Computed values

Within BEEF-vdW, Rh1 Sn1 Te2 [R3̄m, no. 166] is found to have a computed energy band gap of 0.0 eV.
Within DFT (PBEsol), Ag1 Ge1 Pd1 [P6̄2m, no. 189] is found to have a computed energy band gap of 0.0 eV.
Within r²SCAN+rVV10, ZnInIO6 [P321] is found to have a computed energy band gap of 1.8 eV.
Experiment gives Sr2TiO4 (I4/mmm) a band gap of 3.52 eV (powder, 295 K, diffuse reflectance). Within an optimally tuned hybrid with spin-orbit coupling, Ruddlesden-Popper Sr₂TiO₄ [I4/mmm, no. 139] is found to have a computed energy band gap of 4.0 eV.
K2Tl10U3O15 [C2/m] was studied in HSE06 hybrid DFT, where its computed energy band gap equals 2.7 eV.
Sn3 Th5 [P6₃/mcm, no. 193] was studied in DFT (PBE), where its computed energy band gap equals 0.0 eV.
Na2 S2 Sn1 [Pnma, no. 62] was studied in HSE06 hybrid DFT, where its computed energy band gap equals 1.9 eV.
Ge1 La1 Mg1 Sb1 [P4/nmm, no. 129] was studied in r²SCAN+rVV10, where its computed energy band gap equals 0.0 eV.
Within HSE06 hybrid DFT, Ge1 In1 O6 Ta1 [P312, no. 149] is found to have a computed energy band gap of 4.4 eV.
Co2 Ga3 [P3̄m1, no. 164] was studied in r2SCAN meta-GGA, where its computed energy band gap equals 0.0 eV.
In experiments on SnS (Pnma), the band gap is 1.09 eV (Pnma). α-SnS [Pnma, no. 62] was studied in HSE06 hybrid DFT, where its computed energy band gap equals 1.2 eV.
F12 Hg1 Sb2 [R3̄, no. 148] was studied in HSE06 hybrid DFT, where its computed energy band gap equals 5.2 eV.
I1 Nb1 O6 [P2₁/c, no. 14] was studied in HSE06 hybrid DFT, where its computed energy band gap equals 3.1 eV.
F6 Sn1 Ti1 [P1̄, no. 2] was studied in HSE06 hybrid DFT, where its computed energy band gap equals 3.8 eV.
F5 Na1 Te1 [Cm, no. 8] was studied in DFT (PBEsol), where its computed energy band gap equals 5.3 eV.
Within HSE06 hybrid DFT, Ag1 Be1 Cu1 I4 [I4̄, no. 82] is found to have a computed energy band gap of 3.5 eV.